Computed values

At the DFT-r2SCAN level, Al2Cu7Ca3 in R-3m, no. 166 shows a formation enthalpy of -0.19 eV atom⁻¹.
At the DFT-HSE06 level, ScCaNaF6 in P-6, no. 174 shows a theoretical minimum direct band gap of 8.85 eV.
According to DFT-r2SCAN, Be2Pt in I4/mmm, no. 139 has a theoretical energy band gap of 0.00 eV.
At the DFT-r2SCAN level, BaMgTiO4 in P63 shows a volumetric mass density of 3.93 g/cm3, a decomposition energy (negative if stable) of 95 meV atom⁻¹ and a cohesive energy of 6.02 eV atom⁻¹.
At the r2SCAN+U level, TiCl3 (titanous chloride) in P-1, no. 2 shows a volume of 28.7 Å³ per atom. Experiment gives TiCl3 (R-3) a volume of 24.04 Å³/atom (diffraction).
At the DFT-HSE06 level, LiCoBeH6 in F-43m shows a theoretical energy band gap of 3.61 eV.
At the r2SCAN+U level, VMnNaF6 in P42nm, no. 102 shows a current spin polarization along the optimal direction of 0.0 %, a maximum altermagnetic splitting ΔE_max of 0.00 eV, an avg. altermagnetic splitting ΔE_avg of 0.000 eV and an energy of the lowest non-altermagnetic order relative to the lowest altermagnetic order of -0.3 meV per magnetic atom.
At the DFT-r2SCAN level, InTaFe2 in Fm-3m, no. 225 (spin-restricted) shows a formation enthalpy of 0.16 eV atom⁻¹.